Simulation summary

Task: estimate the r2SCAN+rVV10 result for KP8 (P1).
Answer: E$_{f}$ -0.18 eV per atom

Task: estimate the optB86b-vdW result for α-GeTe.
Answer: atomic volume 27.4 Å³ per atom
When GeTe (Fm-3m) is measured, the volume is 26.81 Å³/atom (diffraction).

Q: What does DFT-PBE give for AcAuHg (P$\bar{6}$m2)?
A: The atomic volume is 27.9 Å³ per atom.

Q: What does r2SCAN+rVV10, from the Fermi surface give for Nb2BS (P63/mmc)?
A: The average unscreened plasma frequency is 5.07 eV.

Task: estimate the DFT (r2SCAN) result for CsBaIF$_{2}$ (I4mm).
Answer: atomic volume 31.5 Å³ per atom

Q: What does hybrid DFT (HSE06) give for monoclinic ScOF (P2$_{1}$/c)?
A: The atomic volume is 11.5 Å³ per atom.
Experimentally, it has a volume of 11.46 Å³/atom (diffraction).

Q: What does r2SCAN+D4 give for Cu$_{3}$CdSeI$_{3}$ (P$\bar{3}$m1)?
A: The magnetic moment per atom is 0.00 Bohr magnetons per atom.

Task: estimate the r2SCAN+rVV10 with independent particles and HSE06's gap result for Rb$_{4}$ZnO$_{3}$ (P$\bar{1}$).
Answer: high-frequency dielectric constant ε$_{∞}$ in the independent-particle approximation 3.08, Abbe's number 17.4, variation of the optical absorption onset with polarisation 0.73 eV, theoretical maximum solar cell efficiency for a film 500 nm thick 3.4 % and linear absorption coefficient at a wavelength of 589 nm 0.00 per μm